Computed values

compound & space group & system & observed & method & remark & result \\
\hline
Cs2Rb2Na4SeS3 & I4mm, No. 107 & - & - & MACE-MPA-0 (machine-learned potential) & - & isotropic aggregate VS 1.895 km/s; Debye temperature (elastic) 200.5 K \\
HfSb2 & I4/mcm & (101) surface, 9.0 Å film & - & HSE & doubtful: it includes the strain energy of another functional's geometry & specific surface energy 0.75 J/m^2 \\
magnesium zirconium titanium nitride Mg2ZrTiN4 & P2/m, No. 10 & Ta_Zr, site fraction 1/4 & - & PET-MAD-S 1.6+D3(BJ) (machine-learned potential) & - & energy of substitution 0.69 eV \\
Mg3Y3PdAuCu & P3, No. 143 & Y_i^0, supercell size: 27 atoms, reference: pure elements & - & GGA-PBEsol & doubtful: a label or description may not fit the structure that was computed & E_f 2.93 eV \\
strontium copper bismuth antimonide Sr4Cu4Bi3Sb & Imm2, No. 44 & - & - & GGA-PBEsol & - & enthalpy of formation -0.58 eV atom⁻¹ \\
zirconium titanium tantalum germanide ZrTiTaGe2 & Cmmm, No. 65 & - & - & WC & - & calculated VBM–CBM gap 0.00 eV \\
wurtzite MnTe & - & (11-20) facet, 4.4 Å thick & - & optB86b-vdW & not the ground state & magnetic moment per atom 2.50 μ_B/atom \\
intermetallic Cu4Pd2AuSn & Amm2, No. 38 & - & - & r²SCAN & - & electronic density of states near the Fermi level (within about 0.4 eV) 0.327 states/eV per atom; ΔH_mix relative to Cu6AuSn (P-6m2) and Pd6AuSn (P-6m2) -71.30 meV per atom \\
AcOH & R-3m, No. 166 & P_O, site fraction 1/8 & - & GGA-PBEsol & - & total magnetization of the cell 1 μ_B; largest atomic spin magnetic moment 0.420 μ_B \\
Ta3Bi2S6 & P63/mcm & Fe substituting for Bi, 1 in 8 & - & HSE12 & - & electronic density of states near the Fermi level (within about 0.4 eV) 0.237 states/eV per atom; spin polarization P close to the Fermi level 12.85 %; total magnetization of the cell 1.294 μ_B; largest atomic spin magnetic moment 2.561 μ_B \\
intermetallic Mg3Gd & Fm-3m, No. 225 & (110) facet, 5.1 Å thick & - & PBEsol+U & not the ground state & electronic density of states near the Fermi level (within about 0.2 eV) 0.927 states/eV per atom; spin polarization P close to the Fermi level 13.55 %; largest atomic spin magnetic moment 7.032 μ_B \\
Ca2Cu2CoO2S2 & I4/mmm, No. 139 & - & - & r²SCAN & doubtful & magnetic moment per atom 0.19 μ_B/atom \\
niobium chromium silicide Nb2Cr3Si & P63/mmc, No. 194 & - & - & HSE & - & electronic density of states near the Fermi level (within about 0.4 eV) 0.322 states/eV per atom; shear modulus (VRH average) 133.5 GPa; Young's modulus E in the Hill approximation 340.6 GPa; single-crystal elastic constant C11 442.1 GPa; single-crystal elastic constant C12 174.4 GPa; single-crystal elastic constant C13 145.5 GPa \\
tungsten germanide WGe2 & Cmcm, No. 63 & - & - & RPA@r2SCAN & - & enthalpy of formation 0.29 eV atom⁻¹ \\
YNiSiN & - & (100) film, about 7 Å thick (on the ordered crystal's own axes), with Co for the outermost Ni & - & HSE & - & calculated VBM–CBM gap 0.00 eV \\
intermetallic CoNi2Al4 & C2/m, No. 12 & - & - & r²SCAN & - & electronic density of states near the Fermi level (within about 0.4 eV) 0.245 states/eV per atom \\
Al2B2P3As & P3m1, No. 156 & (11-20) facet, 8.8 Å thick & - & r²SCAN & - & calculated min. direct gap 1.171 eV \\
calcium zirconium oxide Ca2Zr3O8 & C2/m, No. 12 & - & - & GGA-PBEsol & - & softest optical mode frequency at q = 0 (negative if unstable) 106.0 cm-1; average high-frequency dielectric constant 4.034; long-wavelength index of refraction (isotropic average) 2.009 \\
In2Te5 & C2/m & - & - & rVV10 & - & softest optical mode frequency at q = 0 (negative if unstable) 33.37 cm-1 \\
Sb2SeTe2 & C2/m & - & Sb2SeTe2 (alloy, R-3m): band gap = 0.24 eV (300 K, infrared transmission) & HSE06+D3 & - & calculated VBM–CBM gap 0.42 eV \\
Be2SeTe & I-42d & (110) surface, 5.7 Å film & - & WC & - & conduction band minimum below the vacuum level 2.29 eV \\
lithium scandium bismuth oxide LiSc2BiO6 & R3, No. 146 & - & - & HSE & - & enthalpy of formation -2.41 eV atom⁻¹ \\
Co3PtCu3 & R3m & (11-20) surface, 6.4 Å film & - & r²SCAN & - & mean NN distance 2.418 Å; film thickness measured between the outermost atomic centers 5.484 Å; min. internuclear distance 2.274 Å \\
InPS2Se2 & P1, No. 1 & Cl_S (site 1 of 2), site fraction 1/12 & - & GGA-PBEsol & - & total magnetization of the cell 1 μ_B; largest atomic spin magnetic moment 0.207 μ_B \\
Al3N2P & Cm & neutral P vacancy (site 1 of 2), 36-atom cell & - & r²SCAN & - & calculated largest gap near EF 0.447 eV; calculated HOMO-LUMO gap 0.447 eV \\
intermetallic TiPt5Au3 & Imm2, No. 44 & - & - & r2SCAN+SOC & - & electronic density of states near the Fermi level (within about 0.4 eV) 0.554 states/eV per atom \\
scandium nitride Sc5N4 & R-3m, No. 166 & - & - & r²SCAN & - & electronic density of states near the Fermi level (within about 0.4 eV) 0.335 states/eV per atom \\
yttrium gold silicide YAuSi & Pnma, No. 62 & O_i^0, cell size N_atoms = 24 & - & r²SCAN & - & electronic density of states near the Fermi level (within about 0.4 eV) 0.311 states/eV per atom \\
intermetallic NbRuNiAl & I-4m2, No. 119 & (100) facet, 4.0 Å thick & - & r2SCAN+rVV10 & - & E_vac − EF 4.03 eV \\
SiC & P3m1, No. 156 & Cu_Si (site 5 of 5), site fraction 1/35 & - & HLE17 & - & total magnetization of the cell 3 μ_B; largest atomic spin magnetic moment 0.498 μ_B \\
strontium copper phosphide SrCuP & P-6m2, No. 187 & (11-20) facet, 18.2 Å thick & - & HSE & - & valence band maximum below the vacuum level 3.04 eV \\
Ti3FeIr2 & P4/mmm & (101) surface, 14.0 Å film & - & BLYP & - & E_vac − EF 2.81 eV \\